Simulation summary

Crystal  Symmetry  Case  Method  κC/(κP + κC) at 300 K (phonon BTE, ML potential) [%]  MLIP-BTE ratio of four-phonon to total scattering for heat-conducting modes at T = 300 K [%]  Cutoff MFP giving half of the total lattice thermal conductivity at 300 K by the BTE with a machine-learned force field [nm]  κL along a at 300 K (MLIP, BTE) [W m-1 K-1]  κ_lat along the b axis at 300 K from the phonon Boltzmann equation with a machine-learned potential [W m-1 K-1]  κph ∥ c (300 K, BTE, ML potential) [W m-1 K-1]  observed
GaSiTe  R3̄m, no. 166  temperature: 300  Boltzmann equation in PET-MAD, on a structure that the potential relaxed and DFT didn't  0.19  14.3  258.1  41.98  41.98  3.08  -
magnesium silicon nitride  Pna2₁, no. 33  temperature: 300  Boltzmann equation in PET-MAD, on a structure that the potential relaxed and DFT didn't  0.66  2.3  186.3  47.51  51.13  51.86  -
ZnNiMnO₄  P4₃22, no. 95  temperature: 300, grain: 20  Boltzmann equation in PET-OMat, on a structure that the potential relaxed and DFT didn't  1.97  4.1  150.1  19.87  19.87  21.73  -
SrMg2Sb2  P-3m1  temperature: 300  Boltzmann equation in PET-OMat, on a structure that the potential relaxed and DFT didn't  1.39  13.2  31.7  5.38  5.38  5.29  -
CuInSeS  I2₁2₁2₁, no. 24  temperature: 300  Boltzmann equation in PET-MAD, on a structure that the potential relaxed and DFT didn't  2.02  16.8  159.8  5.24  5.24  5.13  -
stannic sulfide  Fd3̄m, no. 227  temperature: 300  Boltzmann equation in PET-MAD, on a structure that the potential relaxed and DFT didn't  5.69  3.8  86.9  6.57  6.57  6.57  SnS2 (P-3m1): thermal conductivity 3.45 W/(m K) (nanostructure, 16 nm, in the basal plane, 295 K, microfabricated thermoelectric measurement platform)
CdSnAsP  I212121  temperature: 300  Boltzmann equation in PET-MAD, on a structure that the potential relaxed and DFT didn't  0.54  18.2  315.3  11.47  11.95  11.42  -
Ca₂OsH₆  Fm3̄m, no. 225  temperature: 300  Boltzmann equation in PET-MAD, on a structure that the potential relaxed and DFT didn't  1.42  9.8  27.6  13.94  13.94  13.94  -
NaGeTe₂  P1̄, no. 2  temperature: 300  Boltzmann equation in PET-MAD, on a structure that the potential relaxed and DFT didn't  13.35  13.9  17.1  0.51  0.65  0.90  -
NaSn₃SbTe₅  R3m, no. 160  temperature: 300  Boltzmann equation in PET-MAD, on a structure that the potential relaxed and DFT didn't  33.20  12.3  8.0  0.93  0.93  0.51  -
ZnTe  F-43m  temperature: 300  Boltzmann equation in PET-MAD, on a structure that the potential relaxed and DFT didn't  0.99  23.9  728.0  27.99  27.99  27.99  thermal conductivity 18 W/(m K) (300 K)
Cs₂GeTe₄  P2₁/c, no. 14  temperature: 300  Boltzmann equation in PET-MAD, on a structure that the potential relaxed and DFT didn't  45.50  13.7  7.4  0.20  0.22  0.24  -
calcium monoselenide  F4̄3m, no. 216  temperature: 300  Boltzmann equation in PET-MAD, on a structure that the potential relaxed and DFT didn't  1.04  14.3  34.7  8.80  8.80  8.80  -
AgInSeS  I2₁2₁2₁, no. 24  temperature: 300  Boltzmann equation in PET-OMat, on a structure that the potential relaxed and DFT didn't  9.32  35.4  47.2  0.92  1.12  1.02  -
MgRh₂O₄  Fd3̄m, no. 227  temperature: 300  Boltzmann equation in PET-MAD, on a structure that the potential relaxed and DFT didn't  1.02  2.8  179.1  52.47  52.47  52.47  -
LuTaO4  P2/c  temperature: 300  Boltzmann equation in PET-MAD, on a structure that the potential relaxed and DFT didn't  5.97  3.3  16.4  6.34  3.43  6.43  -